We ran PET-OMat-S (machine-learned potential) on ScIn3B3 (space group R3m) (+4.5% biaxial strain in the (0001) plane) and found that its V/N is 22.5 Å³ per atom.
We ran PBEsol+D3(BJ) on trigonal Mg3P2 (space group P-3m1, No. 164) and found that its V/N is 18.5 Å³ per atom. In experiments on Mg3P2 (Pn-3m), the volume is 20.75 Å³/atom (diffraction).
We ran LDA on cubic Au3In (space group Pm-3m, No. 221) and found that its V/N is 17.5 Å³ per atom. Experiment gives Au3In (Pmmn) a volume of 17.98 Å³/atom (diffraction).
When Li3Bi (space group P63/mmc) (+2.4% uniaxial strain along [11-20]) is calculated with GGA-PBEsol, the V/N is 20.9 Å³ per atom.
When tetragonal HfO4Zr (space group I-42m, No. 121) is calculated with rev-vdW-DF2, the V/N is 11.1 Å³ per atom.
When w-BN (space group P63mc, No. 186) (-1% (11-20) biaxial strain) is calculated with GGA-PBEsol, the V/N is 5.8 Å³ per atom. Experimentally, unstrained BN (F-43m) has a volume of 5.91 Å³/atom (diffraction).
When 1T-PtSe2 (space group P-3m1, No. 164) (-3% (0001) biaxial strain) is calculated with PBE+D3(BJ), the V/N is 19.5 Å³ per atom. In experiments on unstrained PtSe2 (P-3m1), the volume is 20.18 Å³/atom (diffraction).
When monoclinic Al2Ni3Ti3 (space group Pm, No. 6) (+1% (001) biaxial strain) is calculated with GGA-PBEsol, the V/N is 13.4 Å³ per atom.
When tetragonal InN2Y (space group P4/mmm, No. 123) is calculated with GGA-PBE, the V/N is 14.0 Å³ per atom.
We ran PET-OMat-S (machine-learned potential) on orthorhombic N3NbTa2 (space group Imm2, No. 44) (under uniaxial strain of +3.6% in the [001] direction) and found that its V/N is 11.2 Å³ per atom.
When wurtzite GaP (space group P63mc, No. 186) is calculated with MACE-MPA-0 (machine-learned potential), the V/N is 21.0 Å³ per atom. As measured, GaP (F-43m) has a volume of 20.24 Å³/atom (diffraction).
We ran optB86b-vdW on B2 TaRu (space group Pm-3m) and found that its V/N is 15.7 Å³ per atom. When TaRu (Pm-3m) is measured, the volume is 16.19 Å³/atom (diffraction).
We ran MACE-MPA-0+D3(BJ) (machine-learned potential) on TiF2Br2 (space group Cmmm) and found that its V/N is 25.2 Å³ per atom.
When O3-NaCrO2 (space group R-3m) (-1% uniaxial strain along [1-100]) is calculated with LDA (remark: not the ground state), the V/N is 9.6 Å³ per atom.
When monoclinic S4Se4Sn2WZr (space group C2/m, No. 12) is calculated with r²SCAN, the V/N is 25.4 Å³ per atom.
When Hf2Ti5IrSi8 (space group Pm) is calculated with r²SCAN, the V/N is 15.1 Å³ per atom.
We ran GGA-PBE on hexagonal InS2Sb (space group P-6m2, No. 187) and found that its V/N is 28.3 Å³ per atom.
We ran PET-MAD-S 1.6 (machine-learned potential) on VW (space group I41/amd) (-4.5% biaxial strain in the (001) plane) and found that its V/N is 14.0 Å³ per atom.
We ran GGA-PBE on HfTaFe4 (space group P63mc) (+1.5% biaxial strain in the (0001) plane) and found that its V/N is 13.8 Å³ per atom.
We ran GGA-PBEsol on tetragonal C5GeSi4 (space group I-4m2, No. 119) (under uniaxial strain of +1.2% in the [110] direction) and found that its V/N is 10.7 Å³ per atom.
When monoclinic Hg2Pb2SeTe3 (space group Cm, No. 8) (under uniaxial strain of +1.2% in the [010] direction) is calculated with GGA-PBE, the V/N is 36.3 Å³ per atom.
When trigonal S2SeTe3Zn6 (space group P31m, No. 157) (+0.8% (0001) biaxial strain) is calculated with GGA-PBEsol, the V/N is 24.2 Å³ per atom.
When CuPt-ordered Ga2PAs (space group R3m) is calculated with SevenNet-l3i5 (machine-learned potential), the V/N is 22.1 Å³ per atom.
When trigonal O2Ti (space group P3221, No. 154) is calculated with rigid-ion Morse (force field), the V/N is 19.2 Å³ per atom. Experiment gives O2Ti (P42/mnm) a volume of 10.39 Å³/atom (diffraction).